rhombohedral potassium yttrium sulfide (KYS₂) (R3̄m, #166); DFT (PBE); volume: 26.2 Å³ per atom; vs expt.: volume = 25.54 Å³/atom (293 K, diffraction)
Mg2SnGeN4 (Pc); HSE06@PBE; calculated band gap: 2.81 eV
(112̄0)-oriented trigonal InGaNAs surface (P3m1, #156), 5.6 Å thick layer; DFT-LDA; calculated band gap: 0.42 eV
tetragonal Lu₂VAsS₈ (I4̄m2, #119); r2SCAN meta-GGA; electron effective mass: 0.81 electron masses